Simulation summary

- zinc-blende SiGe (F-43m), -1% biaxial strain in the (001) plane: PET-OMat-S (machine-learned potential) V/N 21.7 Å^3/atom
- low quartz (SiO₂), -0.5% biaxial strain in the (0001) plane: WC V/N 12.2 Å^3/atom; vs lab value: unstrained SiO2 (P3221): volume = 12.54 Å³/atom (diffraction)
- cubic LaZn (Pm3̄m), -1.5% biaxial strain in the (110) plane: PET-OMat-S (machine-learned potential) V/N 26.0 Å^3/atom; vs lab value: unstrained LaZn (Pm-3m): volume = 26.37 Å³/atom (diffraction)
- trigonal InBP₂ (P3m1): PET-OMAD-S (machine-learned potential) V/N 17.6 Å^3/atom
- B2 ZrRu (Pm-3m), at 8 GPa: PET-OMat-S (machine-learned potential) V/N 16.8 Å^3/atom; vs lab value: ZrRu (Pm-3m) at ambient pressure: volume = 17.16 Å³/atom (diffraction)
- tetragonal CdZn₂O₃ (I4/mmm): SevenNet-l3i5 (machine-learned potential) V/N 11.5 Å^3/atom
- tetragonal Ca₂Bi (I4/mmm): PBEsol V/N 32.1 Å^3/atom; vs lab value: volume = 30.71 Å³/atom (diffraction)
- half-Heusler ScNiSb (F-43m), -1.2% uniaxial strain along [001]: LDA V/N 17.6 Å^3/atom
- rocksalt SrS (Fm3̄m), +1% uniaxial strain along [001]: PBE V/N 28.3 Å^3/atom; vs lab value: unstrained SrS (Fm-3m): volume = 27.26 Å³/atom (diffraction)
- cubic BaF₂ (Fm3̄m): LDA V/N 18.7 Å^3/atom; vs lab value: volume = 19.86 Å³/atom (diffraction)
- cubic Mg₂SiO₄ (Fd3̄m): revTPSS V/N 9.5 Å^3/atom; vs lab value: volume = 9.36 Å³/atom (diffraction)
- zincblende InP, at 6 GPa: Vashishta (force field) V/N 23.6 Å^3/atom; vs lab value: InP (F-43m) at ambient pressure: volume = 25.27 Å³/atom (diffraction)
- NiGa (R-3m): PBEsol V/N 11.9 Å^3/atom; vs lab value: NiGa (Pm-3m): volume = 12.09 Å³/atom (diffraction)
- orthorhombic OsB₂ (Pmmn): MACE-MPA-0 (machine-learned potential) V/N 9.0 Å^3/atom; vs lab value: volume = 9.14 Å³/atom (diffraction)
- TiTa2Ru3 (P4/mmm): r²SCAN V/N 15.3 Å^3/atom
- zinc-blende AlP (F-43m): PBEsol V/N 20.4 Å^3/atom